Computed values

DFT-PBEsol run on Li3NbO4 [#121] finished: V/N = 11 Å³ per atom; vs measured: Li3NbO4 (C2/m): volume 9.39 Å³/atom (20 K, diffraction)
DFT (LDA) run on NaC [I41/acd] finished: V/N = 17 Å³ per atom; vs measured: volume 18.01 Å³/atom (diffraction)
DFT-r2SCAN run on RuFe3Al4 [#123] (remark: doubtful: it relaxed to a cell whose proportions differ from the given one's by over 8%) finished: V/N = 13 Å³ per atom
DFT-r2SCAN run on Au4Ga3P3 [P3m1] finished: V/N = 19 Å³ per atom
MACE-MPA-0 (machine-learned potential) run on La5Ag4Cd [#123], -1% biaxial strain in the (001) plane finished: V/N = 28 Å³ per atom
DFT-PBEsol run on InAl5P3Sb3 [#156], +0.8% biaxial strain in the (0001) plane finished: V/N = 26 Å³ per atom
DFT-HSE06 run on RuPt [#221] finished: V/N = 14 Å³ per atom
DFT-HSE06 run on Ti2W3Ni [#5] finished: V/N = 15 Å³ per atom
DFT-PBEsol run on Rh3PtCu4 [P2/m], at 12 GPa finished: V/N = 12 Å³ per atom
DFT (LDA) run on HfTeSe4 [#12] finished: V/N = 25 Å³ per atom
WC run on rock-salt GaP finished: V/N = 17 Å³ per atom; vs measured: GaP (F-43m): volume 20.24 Å³/atom (diffraction)
DFT (LDA) run on AuS2Br [#20] finished: V/N = 25 Å³ per atom
DFT-PBEsol run on Sc2FeGa4Sn2 [#139], -0.75% biaxial strain in the (001) plane finished: V/N = 18 Å³ per atom
DFT-r2SCAN run on ZrNi5As [#123] finished: V/N = 13 Å³ per atom
DFT-r2SCAN run on ordered CsCaAs0.25P0.25Sb0.5 [#39] finished: V/N = 40 Å³ per atom
DFT-PBEsol run on GaAlAs2 [C2/m] finished: V/N = 23 Å³ per atom
r2SCAN+D3(BJ) run on C14H22CuN4 [#2], at 1 GPa finished: V/N = 8 Å³ per atom; vs measured: C14H22CuN4 (P-1) at ambient pressure: volume 8.91 Å³/atom (173 K, diffraction)
rev-vdW-DF2 run on Nb2GeSe2 [#166], -3.6% uniaxial strain along [1-100] finished: V/N = 20 Å³ per atom
DFT-HSE06 run on PdAuSn6 [#148] finished: V/N = 25 Å³ per atom
DFT-r2SCAN run on Pb3SeTe2 [#59] finished: V/N = 33 Å³ per atom
MACE-MPA-0 (machine-learned potential) run on MnTe [F-43m], -1.5% biaxial strain in the (111) plane finished: V/N = 32 Å³ per atom; vs measured: unstrained MnTe (P63/mmc): volume 25.20 Å³/atom (diffraction)
PET-OMat-S (machine-learned potential) run on Hg6S5Te [#146] finished: V/N = 29 Å³ per atom
DFT-PBEsol run on VPSe [Immm] finished: V/N = 15 Å³ per atom
MACE-MPA-0 (machine-learned potential) run on Mg3CdZn3O7 [#160], +1.2% biaxial strain in the (0001) plane finished: V/N = 13 Å³ per atom
r2SCAN+D3(BJ) run on ZrPt2SSe5 [Cm] finished: V/N = 22 Å³ per atom
PET-OMAD-S (machine-learned potential) run on MgAg2GeTe4 [#42] finished: V/N = 31 Å³ per atom
rev-vdW-DF2 run on Ca4Se3 [R-3m] finished: V/N = 28 Å³ per atom
AM05 run on Heusler Co2MnGa [Fm-3m] finished: V/N = 11 Å³ per atom
DFT-r2SCAN run on Au2SO3 [#14] finished: V/N = 17 Å³ per atom
DFT-PBEsol run on BaSe2Mo2O11 [#36], +0.75% biaxial strain in the (010) plane finished: V/N = 15 Å³ per atom
DFT-r2SCAN run on K6AsBi [P-6m2] finished: V/N = 41 Å³ per atom
PET-OMat-S (machine-learned potential) run on Co4AgRu5 [#123] finished: V/N = 13 Å³ per atom